FeRh<sub>3</sub>Pt<sub>12</sub> in P4/mmm, No. 123 | r²SCAN | V/N: 14.9 Å^3/atom
Mg<sub>3</sub>Pt<sub>4</sub>Cu in P4/mmm, No. 123 | r²SCAN | V/N: 14.9 Å^3/atom
Sc<sub>2</sub>Fe<sub>2</sub>GeSiC in Cm, No. 8 | r²SCAN | V/N: 14.4 Å^3/atom
TlLa<sub>5</sub>Se<sub>8</sub> in I-4, No. 82 | r²SCAN+rVV10 | V/N: 27.1 Å^3/atom
TiVNi in P4/nmm, No. 129 | r²SCAN | V/N: 13.4 Å^3/atom
Tl<sub>3</sub>CeRh<sub>2</sub>S<sub>6</sub> in C2/m, No. 12 | r²SCAN | V/N: 22.4 Å^3/atom
K2PbNiO4 in C2 | r²SCAN+U | V/N: 16.4 Å^3/atom
Rb<sub>3</sub>CuMg<sub>2</sub>Br<sub>9</sub> in C2/m, No. 12 | r²SCAN+rVV10 | V/N: 29.0 Å^3/atom
La<sub>3</sub>Pd<sub>4</sub>Ga<sub>2</sub> in C2/m, No. 12 | r²SCAN | V/N: 22.2 Å^3/atom
Cs<sub>2</sub>NaCdF<sub>6</sub> in Fm-3m, No. 225 | r²SCAN | V/N: 17.7 Å^3/atom
BiSAt in P21/m | r²SCAN+rVV10 | V/N: 36.2 Å^3/atom
Pa<sub>2</sub>NpO<sub>6</sub> in P-3m1, No. 164 | r²SCAN | V/N: 13.7 Å^3/atom
K<sub>2</sub>Sn(AsO<sub>4</sub>)<sub>2</sub> in P-3, No. 147 | r²SCAN | V/N: 16.4 Å^3/atom
NaCuMnCl<sub>6</sub> in P312, No. 149 | r²SCAN+U | V/N: 23.1 Å^3/atom
RaGaH<sub>5</sub> in P2<sub>1</sub>, No. 4 | r²SCAN | V/N: 14.9 Å^3/atom
Nb<sub>3</sub>WS<sub>8</sub> in R3m, No. 160 | r²SCAN+rVV10 | V/N: 19.2 Å^3/atom
La2IrZn2 in C2/m | r²SCAN | V/N: 24.5 Å^3/atom
Ni<sub>2</sub>InP in Pmmn, No. 59 | r²SCAN | V/N: 14.4 Å^3/atom
Ru<sub>2</sub>Rh<sub>4</sub>Pt<sub>3</sub> in C2/m, No. 12 | r²SCAN | V/N: 14.2 Å^3/atom
Ti3FeRu4 in P4/mmm | r²SCAN | V/N: 14.1 Å^3/atom
Sn<sub>2</sub>TeI<sub>2</sub> in R-3m, No. 166 | r²SCAN+rVV10 | V/N: 37.1 Å^3/atom
Cu<sub>5</sub>Au<sub>5</sub>Zn<sub>2</sub> in C2/m, No. 12 | r²SCAN | V/N: 14.4 Å^3/atom
Ba<sub>8</sub>Au<sub>3</sub> in R-3, No. 148 | r²SCAN | V/N: 49.0 Å^3/atom
Ba<sub>2</sub>SnTe<sub>5</sub> in Cm, No. 8 | r²SCAN+rVV10 | V/N: 38.0 Å^3/atom [expt.: Ba2SnTe5 (P21/c): volume 36.63 Å³/atom (293 K, diffraction)]